Computed values

Calculations on K2NaBi (space group P63/mmc) (-2% biaxial strain in the (0001) plane) with r²SCAN-L yield a cell volume per atom of 38.3 Å³/atom.
In the lab, unstrained La2CuO4 (Cmce) shows a volume of 13.58 Å³/atom (diffraction). With AM05, we obtain for T′-La2CuO4 (space group I4/mmm) (-2.25% biaxial strain in the (100) plane) a cell volume per atom of 13.8 Å³/atom.
Calculations on CuGeF6 (space group #2) ((001) biaxial strain, ε∥ = -1.5%, ε⊥ = 0) with r²SCAN+rVV10 yield a magnetic moment of 0.12 μB per atom.
Calculations on Al2Se5 (space group #87) (-2% uniaxial deformation along [100]) with GGA-PBEsol yield a computed electronic band gap of 1.61 eV.
With HSE03, we obtain for CaLuGaSi (space group Amm2) (remark: doubtful) a mean magnitude of the group velocity on the Fermi surface of 3.339 10⁵ m/s.
With GGA-PBEsol, we obtain for Cs3SO4Br (space group P-43m) (remark: without LO-TO splitting) a highest-frequency Γ mode without LO–TO splitting of 1021 cm⁻¹.
Calculations on LaRu2GeP (space group #107) (with the lattice vectors of SrRu2GeP) with MS-PBEl yield a computed electronic band gap of 0.00 eV.
Calculations on CaGaAlSe2S2 (space group P21) with HSE06 (remark: doubtful) yield an electron band mass of 0.48 m0.
Calculations on ordered Sc0.5Ga0.5N (space group #156) (-4.5% strain along [1-100], no Poisson relaxation) with r²SCAN (remark: without LO-TO splitting) yield a highest-frequency Γ mode without LO–TO splitting of 671 cm⁻¹.
With SCAN+rVV10, we obtain for TiPt2Se5Te (space group #8) a cell volume per atom of 23.4 Å³/atom.
With GGA-PBEsol, we obtain for HfIrGa (space group #216) a bulk modulus K of 158 GPa.
With r²SCAN+D4, we obtain for Mg2InPN4 (space group #31) (remark: without LO-TO splitting) a highest-frequency Γ mode without LO–TO splitting of 917 cm⁻¹.